{"formula": "AgCu", "sg": "P4/mmm, no. 123", "xc": "SevenNet-l3i5 (machine-learned potential)", "remark": "without LO-TO splitting", "maximum zone-center phonon frequency (no LO-TO splitting) [cm^-1]": 189}
{"formula": "Hg3Cu7", "sg": "C2/m, no. 12", "xc": "PET-MAD-S 1.6 (machine-learned potential)", "remark": "without LO-TO splitting", "maximum zone-center phonon frequency (no LO-TO splitting) [cm^-1]": 192}
{"formula": "LaNa3Se3", "sg": "R-3, no. 148", "xc": "GGA-PBEsol", "remark": "without LO-TO splitting", "maximum zone-center phonon frequency (no LO-TO splitting) [cm^-1]": 220}
{"formula": "BaCd2P2", "sg": "P-3m1, no. 164", "xc": "r²SCAN", "remark": "without LO-TO splitting", "maximum zone-center phonon frequency (no LO-TO splitting) [cm^-1]": 258, "experiment": "highest zone-centre phonon = 262 cm⁻¹ (powder, Raman)"}
{"formula": "BiGaCl6", "sg": "R-3", "xc": "GGA-PBEsol", "remark": "without LO-TO splitting", "maximum zone-center phonon frequency (no LO-TO splitting) [cm^-1]": 306}
{"formula": "Ta5W4Al", "sg": "P4/mmm, no. 123", "xc": "SevenNet-l3i5 (machine-learned potential)", "remark": "without LO-TO splitting", "maximum zone-center phonon frequency (no LO-TO splitting) [cm^-1]": 336}
{"formula": "Pt3AgZn2", "sg": "P4/mmm, no. 123", "xc": "PET-OMAD-S (machine-learned potential)", "remark": "without LO-TO splitting", "maximum zone-center phonon frequency (no LO-TO splitting) [cm^-1]": 220}
{"formula": "NiCu4Ag4", "sg": "I4/mmm, no. 139", "xc": "GGA-PBEsol", "remark": "without LO-TO splitting", "maximum zone-center phonon frequency (no LO-TO splitting) [cm^-1]": 220}
{"formula": "PtS", "sg": "P42/mmc", "case": "+0.75% biaxial strain in the (001) plane", "xc": "GGA-PBEsol", "remark": "without LO-TO splitting", "maximum zone-center phonon frequency (no LO-TO splitting) [cm^-1]": 476}
{"formula": "Ga2Al4AsSb5", "sg": "P3m1, no. 156", "xc": "PET-OMAD-S (machine-learned potential)", "remark": "without LO-TO splitting", "maximum zone-center phonon frequency (no LO-TO splitting) [cm^-1]": 344}
{"formula": "NbAgCu4", "sg": "F-43m", "xc": "HISS", "remark": "without LO-TO splitting", "maximum zone-center phonon frequency (no LO-TO splitting) [cm^-1]": 348}
{"formula": "Cd2Hg3ZnS6", "sg": "P3m1, no. 156", "xc": "GGA-PBEsol", "remark": "without LO-TO splitting", "maximum zone-center phonon frequency (no LO-TO splitting) [cm^-1]": 316}
{"formula": "Ta5W2", "sg": "R-3m, no. 166", "xc": "PET-MAD-S 1.6 (machine-learned potential)", "remark": "without LO-TO splitting", "maximum zone-center phonon frequency (no LO-TO splitting) [cm^-1]": 151}
{"formula": "CaCdCu4O6", "sg": "Pmm2, no. 25", "xc": "MACE-MPA-0 (machine-learned potential)", "remark": "without LO-TO splitting", "maximum zone-center phonon frequency (no LO-TO splitting) [cm^-1]": 555}
{"formula": "Cd2Mg4Se3Te3", "sg": "P3m1, no. 156", "xc": "r²SCAN", "remark": "without LO-TO splitting", "maximum zone-center phonon frequency (no LO-TO splitting) [cm^-1]": 314}
{"formula": "CO2", "sg": "Pbcn, no. 60", "case": "under 4 GPa", "xc": "HSE06+D3", "remark": "without LO-TO splitting", "maximum zone-center phonon frequency (no LO-TO splitting) [cm^-1]": 2482, "experiment": "CO2 (alpha-CO2 (cubic), Pa-3): highest zone-centre phonon = 2344 cm⁻¹ (film, 65 K, infrared transmission spectroscopy)"}